Simulation summary

[LDA] hexagonal CdTe in No. 186: unit-cell parameter a = 4.534 Å, unit cell dimension c = 7.444 Å, D_calc = 6.014 g/cm^3, mean nearest-neighbour distance = 2.781 Å, minimum atomic pair distance r_min = 2.781 Å; vs expt.: a = 4.57, c = 7.47 Å, density 5.9 g/cm³ (wurtzite, 300 K)
[GGA-PBE] AlGaP2 in No. 115, B_Ga center (site 1 of 2), substitution level 1/6: unit-cell parameter a = 3.835 Å, unit cell dimension c = 16.28 Å, average nearest-neighbor distance at the 4-coordinate dopant site = 2.061 Å, per-atom volume change ΔV/V0 = -4.331 %
[GGA-PBEsol] CsLaS2 in R-3m: unit-cell parameter a = 4.285 Å, unit cell dimension c = 23.78 Å, D_calc = 4.426 g/cm^3, mean nearest-neighbour distance = 3.041 Å, average nearest-neighbor distance around La (CN = 6) = 2.890 Å; vs expt.: a = 4.303, c = 24.088 Å
[GGA-PBE] PdNiGeSi in No. 31: unit-cell parameter a = 3.448 Å, b = 5.572 Å, unit cell dimension c = 6.025 Å